First-principles data

Formula	Symmetry	System	Functional	Remark	Result	measured
Cu2InAlSSe3	P1	-	PET-OMAD-S (machine-learned potential)	-	modulus of rigidity (Hill average) 24.19 GPa; isotropic Young's modulus in the Voigt–Reuss–Hill (VRH) scheme 64.86 GPa; Hill-averaged Poisson ratio 0.341; longitudinal sound velocity vl (polycrystalline) 4.418 km s⁻¹; shear sound speed (polycrystalline) 2.172 km s⁻¹; elastic-constant Debye temperature TD 260.1 K	-
Ce3Pt4Ge2Si2	Immm	-	HSE06	doubtful: the cells may be in different spin or electronic states, so their differences needn't come from the stated change	density of states within about 0.4 eV of the Fermi energy 0.462 states/eV per atom; spin polarisation of the electronic states near the Fermi level 1.24 %	-
PtSe	R-3m	-	rVV10	-	E_f -0.2 eV atom⁻¹	-
Cs2K2HfSe4	C222	-	PBEsol	-	average volume per atom 48 Å3/atom	-
C10H12N2	P2_1/c	at 2 GPa	rVV10	-	CBM effective mass 1.22 m_0	-
Ba4Co	Pm-3m	-	HSE06	-	bulk modulus B0 13 GPa	-
Hf2Pd2GaBi	P-4m2	-	QSGW	-	calculated minimum direct band gap 0.446 eV	-
Ru3ZnSn2	P4/mmm	at 9 GPa	PBEsol	-	calculated Eg 0.0 eV	-
BiInSb2Te6	C2	Imm2 order with 67% unlike pairs	r2SCAN	-	density of states within about 0.4 eV of the Fermi energy 0.416 states/eV per atom	-
Ni2GeS4	Fd-3m	-	PBEsol	-	average volume per atom 16 Å3/atom	-
MoRuFe2	P4/mmm	-	PBEsol	not the ground state	average volume per atom 12 Å3/atom	-
Pb7In3O2	Cmmm	-	PBEsol	-	E_f -0.2 eV atom⁻¹	-
CoPd4In3	P2/m	-	HSE06	-	calculated Eg 0.0 eV	-
GeHBr3	P6_3	-	MVS	-	CBM effective mass 0.98 m_0	-
In3Se2S	P3m1	-	MACE-MPA-0+D3(BJ) (machine-learned potential)	-	stiffness matrix element C44 9.48 GPa; Hill-averaged Poisson ratio 0.264	-
Mo4Ag3O12	Im-3	-	SevenNet-0 (machine-learned potential)	without LO-TO splitting	highest phonon wavenumber at q = 0 (without LO–TO splitting) 467 1/cm	-
ZrMo2O8 (zirconium molybdate)	C2/m	-1.6% uniaxial strain along [001]	r2SCAN+D3(BJ)	-	CBM effective mass 1.00 m_0	-
ScMn2Al5	I4/mmm	+0.8% biaxial strain in the (001) plane	r2SCAN	-	density of states within about 0.4 eV of the Fermi energy 0.390 states/eV per atom; largest local spin magnetic moment μ_spin 3.181 Bohr magnetons; E(ε) − E(0) 1.086 meV/atom; average in-plane normal stress (+ tensile, − compressive) 1.387 GPa	-
CN6O	Pnma	-	r2SCAN	-	calculated minimum direct band gap 3.962 eV	-
Zr4HfTaMo2C8	C2/m	+1% biaxial strain in the (001) plane	PBEsol	-	density of states within about 0.4 eV of the Fermi energy 0.343 states/eV per atom; E(ε) − E(0) 3.894 meV/atom; average in-plane normal stress (+ tensile, − compressive) 5.413 GPa	-
W2B	I4/mcm	at 3 GPa	PBEsol	-	average volume per atom 12 Å3/atom	W2B (I4/mcm) at ambient pressure: volume = 12.26 Å³/atom (diffraction)
MgPd4Ag4	I4/mmm	+3% biaxial strain in the (110) plane	EAM (force field)	-	average volume per atom 17 Å3/atom	-
PbGeSi	P-3m1	+1.2% biaxial strain in the (0001) plane	HSE06	-	density of states within about 0.2 eV of the Fermi energy 0.408 states/eV per atom; average in-plane normal stress (+ tensile, − compressive) 0.587 GPa	-
Mg2PbZnTe4	Cm	-	vdW-DF-cx	doubtful: this method may have relaxed the cell to another structure than the given one	harmonic mean of the directional hole effective masses 0.565 m_0	-